Calculated properties

compound & space group & case & experiment & functional & remark & result \\
\hline
NbPt & Pmma & - & - & HISS+SOC & - & electronic density of states near the Fermi level (within about 0.2 eV) 0.636 states/eV per atom; ⟨vF⟩ 4.657 10⁵ m/s \\
tetragonal Ta3W2Zr & P4/mmm & on the lattice of Ta3NbW2 & - & optB86b-vdW & - & calculated bandgap energy 0.0 eV \\
tetragonal Cl2F4Rb2S & I4/mmm & on the lattice of Cs2SF4Cl2 & - & r2SCAN & - & calculated minimum direct energy gap 2.424 eV \\
KHCl2 & R-3m & - & - & HSE06+BSE & - & exciton binding energy (lowest direct state) 1.458 eV; optical gap (lowest bright exciton) 5.242 eV; n_BSE(589 nm) 1.654 \\
monoclinic AgCuSe4Y2 & Cm & - & - & r2SCAN+D3(BJ)-ATM & doubtful: it includes the strain energy of another functional's geometry & energy of mixing ΔE_mix (reference states: YCuSe2 and YAgSe2, both in space group C2/m) 23.80 meV/atom \\
triclinic BrCdF5KSb & P1 & - & - & PBEsol & - & θD from the mean sound velocity 131.6 K \\
tetragonal Cd2CuGaSe4 & I-4 & on the lattice of CuCd2GaS4 & - & HSE12s & - & lowest zone-centre optic mode frequency (negative when imaginary) 21.85 1/cm \\
trigonal S2Se4Sn2Zr & P3m1 & - & - & MACE-MPA-0+D3(BJ) (machine-learned potential) & - & stiffness matrix element C44 8.00 GPa; Poisson's ratio (Voigt–Reuss–Hill average) 0.238 \\
Mg2STe & R3m & - & - & HSE06 & - & calculated bandgap energy 2.3 eV \\
monoclinic C2SiSn & Cm & - & - & BEEF-vdW & - & calculated bandgap energy 0.0 eV \\
trigonal Ag2As2BaCa & P-3m1 & +2% biaxial strain in the (11-20) plane, other dimensions held & - & HSE06 & - & calculated minimum direct energy gap 0.310 eV; strain energy per atom 7.140 meV/atom; mean in-plane stress (negative in compression) 2.177 GPa \\
tetragonal FeIr3 & P4/mmm & +2.25% biaxial strain in the (001) plane & - & vdW-DF-C09 & - & electronic density of states near the Fermi level (within about 0.4 eV) 1.095 states/eV per atom; maximum spin magnetic moment on a single atom 2.409 μ_B \\
tetragonal zinc(II) oxide (ZnO) & I4/m & - & ZnO (P63mc): band gap = 3.2 eV (300 K) & MS1 & - & calculated bandgap energy 1.3 eV \\
cubic chromium monosilicide (CrSi) & P2_13 & - & volume = 12.33 Å³/atom (diffraction) & PBEsol & - & average volume per atom 12 Å^3/atom \\
C15 Cr2Nb & Fd-3m & +1% biaxial strain in the (001) plane & unstrained Cr2Nb (Fd-3m): volume = 14.13 Å³/atom (diffraction) & r2SCAN & - & average volume per atom 14 Å^3/atom \\
monoclinic AgAuBaGeSn & C2 & - & - & MS-PBEl & - & average volume per atom 25 Å^3/atom \\
rhombohedral Al5InN4P2 & R3 & - & - & r2SCAN & - & effective mass of electrons 0.27 m0 \\
monoclinic Hf2NiS4 & Cm & - & - & MACE-MPA-0+D3(BJ) (machine-learned potential) & - & average volume per atom 18 Å^3/atom \\
monoclinic As3CdGeSbSn2 & Cm & - & - & r2SCAN & - & electronic density of states near the Fermi level (within about 0.2 eV) 0.208 states/eV per atom \\
orthorhombic Al3Ir2Rh & Cmmm & - & - & r2SCAN & - & calculated bandgap energy 0.0 eV \\
rhombohedral As3Ga4InP2 & R3m & - & - & r2SCAN & - & average volume per atom 23 Å^3/atom \\
NaBeAs & P4/nmm & - & NaBeAs (P63/mmc): volume = 18.85 Å³/atom (diffraction) & PBEsol+D3(BJ) & - & average volume per atom 16 Å^3/atom \\
triclinic In5Sb3SnTe & P1 & -2.4% uniaxial strain along [010] & - & PET-OMat-S (machine-learned potential) & - & average volume per atom 37 Å^3/atom \\
rhombohedral AlNiSr2 & R3m & - & - & HISS+SOC & - & average volume per atom 33 Å^3/atom \\
Hf3Zr2TiAu3Cu3 & Cmm2 & - & - & HSE06 & - & average volume per atom 18 Å^3/atom \\
CsBiSTe & R3m & - & - & HSE06 & doubtful & direction-averaged hole mass mh (harmonic mean) 0.658 m0 \\
AgInSn2 & Pmm2 & - & - & WC & - & ⟨vF⟩ 8.976 10⁵ m/s \\
monoclinic ZrO2 & P21/c & - & shear modulus = 97 GPa (baddeleyite), Young's modulus = 241 GPa (monoclinic), Poisson's ratio = 0.3 (monoclinic, ceramic); ZrO2 (phase not stated): longitudinal speed of sound = 7020 m/s (ceramic, sample density 5.70 g/cm3) & r2SCAN & - & G_Hill 92.15 GPa; E_Hill 237.5 GPa; energy relative to the P42/nmc phase -26.86 meV/atom; Poisson's ratio (Voigt–Reuss–Hill average) 0.289; polycrystalline longitudinal elastic wave velocity vl 7.332 km/s \\
rhombohedral AlSr & R-3m & - & - & r2SCAN & - & electronic density of states near the Fermi level (within about 0.2 eV) 0.504 states/eV per atom; ⟨vF⟩ 3.389 10⁵ m/s; orientationally averaged unscreened plasma frequency 2.076 eV; Drude plasma frequency for light polarized in the basal plane 2.359 eV; directionally averaged resistivity–mean free path product 51.02 10⁻¹⁶ Ω m²; in-plane ρλ product 40.97 10⁻¹⁶ Ω m² \\
orthorhombic AlMg2Pd2 & Immm & - & - & r2SCAN+SOC & - & formation energy per atom -0.6 eV per atom \\
trigonal Cl6KMnSc & P312 & - & - & MACE-MPA-0 (machine-learned potential) & doubtful: it relaxed to a cell whose proportions differ from the given one's by over 8%; without LO-TO splitting & highest Γ-point phonon frequency 259 1/cm \\
orthorhombic ruthenium dinitride (RuN2) & Pnnm & at 3 GPa & - & HSE06 & - & average volume per atom 9 Å^3/atom \\